r²SCAN predicts that orthorhombic Nd2ThSi4 (neodymium thorium silicide) (#71) has an incompressibility of 96 GPa.
r²SCAN predicts that triclinic Co13Ir2 intermetallic (#2) has an incompressibility of 215 GPa.
r²SCAN predicts that the (201) face of monoclinic La5In2 intermetallic (#15) has a vacuum work function of 3.22 eV.
PBEsol gives Ca5Si3 (I4/mcm) a theoretical density of 2.27 g/cc, an E_compound − E_competing phases of -7 meV per atom and a DOS at EF of 0.48 per eV per atom. In experiments on it, the density is 2.22 g/cm³ (Cr5B3 type, single crystal, X-ray density).
r²SCAN gives B2 AgSc a formation enthalpy of -0.27 eV per atom. In experiments on AgSc (Pm-3m), the formation enthalpy is -52.5 kJ/mol.
the study of a defect (r²SCAN, against HSE06's band edges) predicts that a chromium substitutional on titanium in tetragonal ordered Zr0.75Ti0.25O2 (#121) has a defect formation energy for a midgap Fermi level, minimized over the allowed atomic chemical potentials of 0.41 eV.
r²SCAN gives orthorhombic IrPTe (#61) a net spin moment of 0.00 Bohr magnetons per atom.
PBEsol predicts that rhombohedral In6WO12 (indium tungsten oxide) (#148) has a net spin moment of 0.00 Bohr magnetons per atom.